First-principles data

InAl2N3 (Cmc21) was studied in r²SCAN, where its density equals 4.92 g/cm³, its ΔE vs. competing phases equals 8 meV per atom and its cohesive energy equals 5.11 eV atom⁻¹.

Within Boltzmann equation in r2SCAN+rVV10, MgCdSn2P4 (I-4) is found to have a ratio of coherence conductivity κ_c to total lattice thermal conductivity κ_L at room temperature (BTE with the r2SCAN functional) of 0.00 %, a highest-to-lowest directional ratio of lattice thermal conductivity κ_l at room temperature obtained by solving the BTE with r2SCAN force constants of 1.01, a minimum principal component of κ_ph(300 K) from the BTE at the r²SCAN level of 14.52 W/m·K, a mean relative phonon linewidth at room temperature (dispersion-corrected r2SCAN) of 0.6 % and an average lattice thermal conductivity at room temperature from the Boltzmann transport equation with r2SCAN of 14.56 W/m·K.

Within r²SCAN, ZrFe6Ge6 (P6/mmm) is found to have an average volume per atom of 14 Å^3/atom. In the lab, it shows a volume of 13.59 Å³/atom (diffraction).

Within r²SCAN, the (010) surface of Sc5Se3 (Pnma) is found to have a surface energy per unit area of 0.7 J/m^2.

Within HSE06, Cu2MgSiSe2S2 (C2) is found to have a magnetization M of 0.0 Bohr magnetons per atom.

Within HSE06+D3, NaInS2 (R-3m) is found to have a heat of formation of -1.1 eV atom⁻¹.

Ca2Ge (Pnma) was studied in a fit to the RPA's screening (on r2SCAN's bands), where its screening parameter μ equals 1.17 Å⁻¹.

YMoF6 (R-3) was studied in r2SCANh, where its calculated E_g (direct) equals 4.29 eV, its density equals 3.33 g/cm³ and its ΔE vs. competing phases equals 53 meV per atom.

Within r2SCAN+U, double perovskite Ca2MnWO6 is found to have a maximum local moment m_max of 4.20 μ_B, a saturation magnetisation μ_0M_s of 0.00 T and an energy change from FM to the most stable non-FM ordering of -7 meV per magnetic atom. In the lab, Ca2MnWO6 (P21/c) shows an ordered moment of 4.91 μB (for Mn, 1.9 K, neutron powder diffraction).

Sr3Si2As4 (C2/c) (temperature: 300, mass of: Sr, mass: 137.3) was studied in Boltzmann equation in r2SCAN, with Sr's mass set to 137.3, where its wave-like tunneling fraction of the lattice thermal conductivity at room temperature from the Boltzmann transport equation in r2SCAN with the mass of one element altered equals 6.00 %, its four-phonon contribution to the total scattering rate of heat-carrying phonons at room temperature with one element's mass modified (BTE, r2SCAN) equals 8.0 %, its κ-weighted median phonon MFP at room temperature with mass substitution on one element (Boltzmann transport, r2SCAN meta-GGA) equals 42.5 nm, its BTE-calculated LTC along the a axis at room temperature using r2SCAN with one element assigned a different mass equals 2.33 W/m·K, its κ_l,b (300 K, BTE, r2SCAN, mass substitution on one element) equals 2.16 W/m·K and its lattice thermal conductivity along the c axis at room temperature (BTE, r2SCAN, one element's mass modified) equals 2.38 W/m·K.

Within r2SCAN+rVV10, Sc2GeO5 (C2/c) is found to have a shear modulus μ of 67 GPa and a modulus of elasticity in tension of 176 GPa.

The (001) facet of YTeBr (Pmmn) was studied in r2SCAN+rVV10, where its surface energy per unit area equals 0.1 J/m^2.